Simulation summary

According to DFT (PBE), a phosphorus atom occupying a nitrogen lattice site (next to 6 Hf) in Hf3InN4 in Pm-3m (1 in 16) has a lattice parameter a of 4.660 Å, a ⟨d⟩ from the doped site to its 6 NNs of 2.472 Å and an atomic volume change ΔΩ/Ω0 of 3.503 %.
According to GW (G0W0@PBE), InGa4As2P3 in P1 has a calculated electronic band gap of 1.8 eV.
At the DFT (PBE) level, the (101) surface of RuNiSi4 in P4/mmm (12.8 Å film) shows a work function φ of 5.0 eV.
According to DFT (PBEsol), a (11-20) film of CaSi2 (about 8 Å thick) has a D(E) averaged from about 0.2 eV below to about 0.2 eV above EF of 0.338 states/eV per atom.
At the DFT (PBEsol) level, a thin film exposing the (11-20) face of InGaN2 (about 8 Å thick (on the ordered crystal's own axes), with Sc for the outermost In) shows a mean nearest-neighbour (NN) spacing of 1.956 Å, a separation of the outermost nuclei along the surface normal of 6.879 Å and a distance from a substituted site to the nearest host atom in the film of 1.993 Å.
According to revPBE+SOC, the (001) surface of Ta in Im-3m (5.0 Å film) has a D(E) averaged from about 0.2 eV below to about 0.2 eV above EF of 0.845 states/eV per atom.
Experiment gives Fe2As (P4/nmm) an ordered moment of 1.28 μB (for Fe, neutron diffraction). According to DFT (PBEsol), Fe2As (diiron arsenide) in P4/nmm has a D(E) averaged from about 0.2 eV below to about 0.2 eV above EF of 0.996 states/eV per atom, an electron spin polarization in an energy window around EF of -73.98 % and a highest spin moment of any atom of 2.174 μB.
In experiments on the (110) surface of Ir (Fm-3m), the work function is 5.42 eV (single crystal, (110) face, recommended value from a review of measurements). At the optB88-vdW level, fcc iridium(110) surface in Fm-3m (16.3 Å film) shows a work function φ of 5.3 eV.
At the DFT (PBE) level, a neutral missing germanium atom (site 4 of 4) in Ge4Si in P-1 (30-atom cell) shows a mean outward relaxation of the nearest neighbours around the defect of -0.322 Å and a maximum host-atom displacement of 0.453 Å.
According to DFT (PBEsol), GeSiO4(100) surface in Pmn21 (5.6 Å film) has a conduction band minimum below the vacuum level of 5.3 eV.
At the rSCAN level, Li2SbNbO6 in R-3 (remark: doubtful: it includes the strain energy of another functional's geometry) shows a formation energy per atom of -2.3 eV/atom.
At the DFT (LDA) level, Ba2OS(11-20) surface in P3m1 (9.2 Å film) shows an ionization potential of 4.1 eV.
As measured, GaS (hexagonal layered, P63/mmc) has an optical gap of 3.02 eV (few layers, film, 2 layers, UV-visible absorption spectroscopy). According to PBE+D3(BJ), a 2D slab of GaS (gallium monosulfide) in P63mc (2 layers) has a calculated electronic band gap of 2.1 eV.
According to DFT (PBEsol), LiAsSe2 in C2/m has a lattice parameter a of 7.631 Å, a unit-cell parameter b of 7.677 Å and a cell length c of 5.594 Å.
According to DFT (LDA), FeNiSi4(11-20) surface in R-3m (5.7 Å film) (remark: doubtful) has a D(E) averaged from about 0.2 eV below to about 0.2 eV above EF of 0.494 states/eV per atom.
According to revTPSS, a neutral phosphorus-on-gallium antisite defect (next to 3 As and 1 P) in Ga3AlP2As2 in R3m (32-atom cell, from the pure elements) (remark: doubtful: it includes the strain energy of another functional's geometry) has a defect formation enthalpy ΔHf of 2.5 eV.
According to DFT (PBE), a (110) slab of CaHF (calcium fluoride hydride) in F-43m (5.8 Å film) has a surface energy of 0.6 J/m².
According to DFT (PBE), a niobium atom occupying a titanium lattice site (site 5 of 5) in TaTi7Si8 in Pmmm (1 in 14) has a D(E) averaged from about 0.4 eV below to about 0.4 eV above EF of 0.580 states/eV per atom.
According to DFT (PBEsol), hcp technetium(10-10) surface (9.4 Å film) has a surface energy of 2.9 J/m².
At the DFT (PBEsol) level, a (110) film of NiPd (about 8 Å thick ({100} on the underlying cubic axes), with Cu for the outermost Ni) shows a D(E) averaged from about 0.2 eV below to about 0.2 eV above EF of 1.448 states/eV per atom, an electron spin polarization in an energy window around EF of -64.86 % and a highest spin moment of any atom of 0.783 μB.
At the MS2 level, a neutral missing thallium atom in Li3TlTe3 in Pm-3m (28-atom cell, from the pure elements) (remark: doubtful: it includes the strain energy of another functional's geometry) shows a defect formation enthalpy ΔHf of 1.6 eV.
According to RPBE, a 2D slab of SnGeSe4 has a conduction band minimum below the vacuum level of 5.3 eV.
According to DFT (r2SCAN), a copper atom occupying a zinc lattice site in zinc blende ZnS in F-43m (25% Cu) has a lattice parameter a of 5.337 Å, a ⟨d⟩ from the doped site to its 4 NNs of 2.278 Å and an atomic volume change ΔΩ/Ω0 of -2.881 %.
According to PET-OMat-S (machine-learned potential), Sn2PbMg3Se6 in C2/m has a transverse elastic wave velocity in the polycrystal of 2.236 km/s and an elastic Debye temperature θD of 254.3 K.
According to PBE+D3(BJ), a 2D slab of HfZrSe2Te2 in P2/m (2 layers) has a work function φ of 4.9 eV.
At the DFT (r2SCAN) level, Fe substituting for Ni (site 3 of 3) in PdNi3Si4 in Pm (1 in 12) (remark: doubtful: it includes the strain energy of another functional's geometry) shows a substitution energy of 0.6 eV.
According to DFT (PBEsol), rock salt lutetium monobismuthide(001) surface in Fm-3m (6.2 Å film) (remark: doubtful) has a D(E) averaged from about 0.2 eV below to about 0.2 eV above EF of 0.105 states/eV per atom.
According to rev-vdW-DF2, HfSn3Zr4S16 in C2/m has a formation energy per atom of -1.2 eV/atom.
At the SevenNet-l3i5 (machine-learned potential) level, KZn2Ga2 in P4/nmm shows an average volume per atom of 23 A^3/atom.
According to PBE+D3, a neutral missing lutetium atom in LaLuCO in R3m (28-atom cell) has a net spin magnetic moment per cell of 3 μB and a highest spin moment of any atom of 0.448 μB.
At the DFT (PBE) level, Hf substituting for La (site 3 of 4) in La4Y2O9 in P3m1 (1 in 12) shows a cell length c of 18.60 Å, a ⟨d⟩ from the doped site to its 4 NNs of 2.044 Å and an atomic volume change ΔΩ/Ω0 of 0.301 %.
At the DFT (PBEsol) level, Y3Si2I(11-20) surface in P-3m1 (4.1 Å film) shows a conduction band minimum below the vacuum level of 3.4 eV.